Simulation summary

PBEsol run on monoclinic NaVF4 (space group P21/c, monoclinic) finished: cell volume per atom = 13.1 Å3/atom
BEEF-vdW run on (11-20) rhombohedral Al4NP3 surface (space group R3m, rhombohedral), 9.2 Å film (remark: doubtful: it includes the strain energy of another functional's geometry) finished: E_surf = 0.58 J/m^2
HISS run on HfTiCu (space group P4/nmm), (110) surface, 6.5 Å film finished: workfunction = 4.04 eV
r²SCAN run on orthorhombic Ge5Si3 (space group Amm2, orthorhombic), Sb(Ge) center (site 3 of 4), 1 in 20 finished: unit-cell parameter a = 3.964 angstrom, lattice parameter b = 7.918 angstrom, cell length c = 11.21 angstrom, average bond length at the dopant site (4 nearest neighbors) = 2.600 angstrom, relative variation of the volume per atom = 1.388 %
PBEsol run on tetragonal Ag5Cu (space group P4/mmm, tetragonal), neutral Va(Cu) center, 24-atom cell, Cu-rich finished: formation enthalpy = 0.65 eV
LDA run on tetragonal RbBe4As3 (space group P4/mmm, tetragonal), neutral Va(Be) center, 32-atom cell finished: theoretical energy gap between occupied and unoccupied states = 0.000 eV
vdW-DF2 run on tetragonal ScHfPd6 (space group P4/mmm, tetragonal), Co(Pd) center (next to 8 Pd and 4 Sc), 1 in 24 finished: spin polarization near E_F = -30.03 %, net spin magnetization integrated over the cell = 1.385 μB, largest on-site spin moment = 1.419 μB
PBEsol run on (10-10) trigonal Y3Pd2Zn surface (space group P-3m1, trigonal), 12.8 Å film finished: E_surf = 1.22 J/m^2
HSE06 run on (110) tetragonal Fe5Co2Pt2Ni surface (space group P4mm, tetragonal), 3.8 Å film (remark: doubtful) finished: workfunction = 4.39 eV
r²SCAN run on (010) monoclinic CaBiO3 surface (space group P21/c, monoclinic), 6.0 Å film finished: E_surf = 0.84 J/m^2
LDA+SOC run on Cs2In3 (space group I4/mmm) finished: cell volume per atom = 36.8 Å3/atom; vs expt.: Cs2In3 (I-4m2): volume 39.42 Å³/atom (diffraction)
r²SCAN run on hexagonal Sr2PdCuAs2 (space group P-6m2, hexagonal), La(Sr) center, 1 in 8 (remark: doubtful: the k-mesh, or the interpolation on it, may be too coarse) finished: density of states within about 0.4 eV of the Fermi energy = 0.184 states/eV per atom